{"compound": "CsRb2InBr3Cl", "space_group": "Pm", "system": "+0.8% biaxial strain in the (001) plane", "method": "r²SCAN", "energy relative to the unstrained cell [meV/atom]": 0.230, "mean in-plane stress, positive in tension [GPa]": 0.113}
{"compound": "intermetallic PdCo8", "space_group": "#139", "method": "PET-OMat-S (machine-learned potential)", "lowest optical phonon at the zone centre (negative if imaginary) [cm⁻¹]": 132.9}
{"compound": "CaRhGe3 (calcium rhodium germanide)", "space_group": "#107", "method": "HSE", "theoretical band gap [eV]": 0.00}
{"compound": "CdIn4P4Se", "space_group": "#160", "system": "sheared by +2.4% between the [1-100] and [11-20] axes", "method": "HSE", "lowest optical phonon at the zone centre (negative if imaginary) [cm⁻¹]": 34.19}
{"compound": "ordered GaSe0.5S0.5", "space_group": "#156", "system": "uniaxial strain ε = +0.5% along [1-100]", "method": "r²SCAN+D4", "volume [Å³/atom]": 23.1}
{"compound": "ordered Rb0.5Cs0.5ZnAs0.75P0.25", "space_group": "#8", "method": "r²SCAN", "volume [Å³/atom]": 29.0}
{"compound": "2H-tantalum disulphide", "space_group": "#194", "system": "under biaxial strain of +3% in the (0001) plane", "lab value": "unstrained TaS2 (P63/mmc): volume 19.18 Å³/atom (diffraction)", "method": "rVV10", "volume [Å³/atom]": 20.7}
{"compound": "RbBa2TaO5 (rubidium barium tantalum oxide)", "space_group": "#71", "method": "SevenNet-l3i5 (machine-learned potential)", "remark": "without LO-TO splitting", "highest zone-center phonon frequency [cm-1]": 645}
{"compound": "Hf4Al2CF", "space_group": "#164", "system": "with the lattice vectors of Hf4Al2CN", "method": "r²SCAN+rVV10", "density of states within about 0.2 eV of the Fermi level [states/eV per atom]": 0.341}
{"compound": "intermetallic MgTiGa2", "space_group": "#123", "method": "HSE", "lowest optical phonon at the zone centre (negative if imaginary) [cm⁻¹]": 151.2}
{"compound": "Cu2CdSnSeTe3", "space_group": "#8", "system": "uniaxial strain ε = +1.5% along [010]", "method": "AM05", "density of states within about 0.2 eV of the Fermi level [states/eV per atom]": 0.050}
{"compound": "Ti4NbCu3", "space_group": "P4/mmm", "method": "GGA-PBEsol", "remark": "doubtful", "density of states within about 0.2 eV of the Fermi level [states/eV per atom]": 1.148}
{"compound": "PdPtSi2 (palladium platinum silicide)", "space_group": "#31", "method": "GGA-PBEsol", "density of states within about 0.2 eV of the Fermi level [states/eV per atom]": 0.260, "shear modulus (Hill average) [GPa]": 75.13, "Young's modulus (Hill average) [GPa]": 198.4, "Poisson's ratio (Hill average)": 0.320, "longitudinal speed of sound in a polycrystal [km/s]": 5.306, "transverse speed of sound in a polycrystal [km/s]": 2.729}
{"compound": "ordered Zn0.5Hg0.5S0.25Se0.25Te0.5", "space_group": "#35", "method": "HSE", "theoretical smallest direct gap [eV]": 0.692}
{"compound": "ordered W0.5Mo0.5PtAl2", "space_group": "#47", "method": "PET-OMAD-S (machine-learned potential)", "bulk modulus [GPa]": 191}
{"compound": "ordered In0.5Ga0.5P0.25As0.75", "space_group": "#160", "system": "pressurized to 2 GPa", "method": "GGA-PBEsol", "lowest optical phonon at the zone centre (negative if imaginary) [cm⁻¹]": 36.04}
{"compound": "PbLaS2F", "space_group": "#129", "method": "GGA-PBEsol", "formation energy [eV/atom]": -1.80}
{"compound": "TiVC2 (titanium vanadium carbide)", "space_group": "#160", "method": "r²SCAN", "remark": "without LO-TO splitting", "highest zone-center phonon frequency [cm-1]": 706}
{"compound": "Al6N5P", "space_group": "#157", "system": "under biaxial strain of +1.2% in the (0001) plane", "method": "GGA-PBEsol", "theoretical band gap [eV]": 3.03}
{"compound": "BaHOBr", "space_group": "#186", "method": "HSE06+BSE", "refractive index at 589 nm with excitons": 1.883}
{"compound": "intermetallic MoPtNi2", "space_group": "#139", "method": "GGA-PBEsol", "lowest optical phonon at the zone centre (negative if imaginary) [cm⁻¹]": 154.2, "resistivity from phonons at 300 K (in the basal plane) [μΩ cm]": 12.29, "resistivity from phonons at 300 K (along c) [μΩ cm]": 48.61, "electron-phonon coupling constant λ": 0.350, "electrons' mean free path at 300 K [nm]": 5.545}
{"compound": "intermetallic Ba8Ni3Pt", "space_group": "#166", "method": "r²SCAN+rVV10", "density of states within about 0.4 eV of the Fermi level [states/eV per atom]": 0.637, "energy of mixing from Ba2Pt and Ba2Ni in the R-3m structure [meV/atom]": 2.823}
{"compound": "VPbO2", "space_group": "R-3m", "system": "+2% uniaxial strain along [11-20]", "method": "PBEsol+SOC", "net magnetic moment [μB/atom]": 0.44}
{"compound": "PtCo3Ge2", "space_group": "P4mm", "method": "HSE", "theoretical band gap [eV]": 0.00}
{"compound": "TiVCr4", "space_group": "F-43m", "method": "revTPSS", "density of states within about 0.2 eV of the Fermi level [states/eV per atom]": 0.695}
{"compound": "PtPdGeSi", "space_group": "#31", "method": "MACE-MPA-0 (machine-learned potential)", "bulk modulus [GPa]": 143}
{"compound": "ordered MgS0.8Se0.2", "space_group": "#160", "method": "MACE-MPA-0 (machine-learned potential)", "shear modulus (Hill average) [GPa]": 18.53, "Young's modulus (Hill average) [GPa]": 49.92, "elastic constant C11 [GPa]": 85.24, "elastic constant C12 [GPa]": 41.75, "elastic constant C13 [GPa]": 36.23, "elastic constant C33 [GPa]": 90.66}
{"compound": "CdBr3 (cadmium bromide)", "space_group": "#5", "method": "GGA-PBEsol", "formation energy [eV/atom]": -0.76}
{"compound": "MnNi5P", "space_group": "P4/mmm", "method": "GGA-PBEsol", "lattice constant a [Å]": 3.551, "lattice constant c [Å]": 6.174, "density [g/cm³]": 8.092, "mean distance to the nearest neighbour [Å]": 2.293}
{"compound": "Sn2PbSi (tin lead silicide)", "space_group": "#5", "method": "MS0", "volume [Å³/atom]": 31.9}
{"compound": "intermetallic ScCo2Zr", "space_group": "#225", "method": "GGA-PBEsol", "density [g/cm³]": 6.975, "mean distance to the nearest neighbour [Å]": 2.698, "lattice constant a [Å]": 6.231, "mean distance from the Zr site to its 8 nearest neighbours [Å]": 2.698}
{"compound": "Si5C3SnGe", "space_group": "#8", "method": "GGA-PBEsol", "transverse speed of sound in a polycrystal [km/s]": 4.334, "elastic Debye temperature [K]": 592.3}